Calculated properties

Within r2SCAN, orthorhombic ordered Sc0.5Ga0.5N [Pmc2_1, no. 26] is found to have a cell volume per atom of 12.8 Å3/atom.
monoclinic zinc pyroarsenate [C2/m, no. 12] was studied in r2SCAN, where its cell volume per atom equals 11.9 Å3/atom. In the lab, Zn2As2O7 (C2/c) shows a volume of 12.13 Å³/atom (240 K, diffraction).